Computed values

HfZr₂AlN (Cmcm, orthorhombic)
functional: MS-PBEl
volume: 17.2 Å³/atom

Hf₆In₂N (P3̄m1, trigonal)
functional: r2SCAN+SOC
volume: 19.5 Å³/atom

BaZnO₂ (barium zincate) (Cmcm, orthorhombic)
functional: r2SCAN
volume: 15.5 Å³/atom
experimental value: BaZnO2 (P3121): volume = 16.84 Å³/atom (diffraction)

LaH₂I (P3̄m1, trigonal)
functional: HSE06+D3
volume: 20.9 Å³/atom

MoPd₅ (P6̄2m, hexagonal)
functional: PBEsol
volume: 14.5 Å³/atom

MgZrPdAg (F4̄3m, cubic)
functional: PET-MAD-S 1.6 (machine-learned potential)
volume: 18.1 Å³/atom

IrCu₃Al₆ (P3m1, trigonal)
functional: PBEsol
volume: 14.9 Å³/atom

KErTe₂ (R3̄m, rhombohedral)
functional: PET-OMat-S (machine-learned potential)
volume: 35.6 Å³/atom
experimental value: volume = 34.06 Å³/atom (diffraction)